compound  symmetry  theory  result  observed
LaCOB  Cm  revPBE  average volume per atom 13.6 Å³/atom  volume = 13.01 Å³/atom (diffraction)
half-Heusler ZrNiSn  F-43m  vdW-DF3-opt2  ΔEf -0.72 eV/atom  -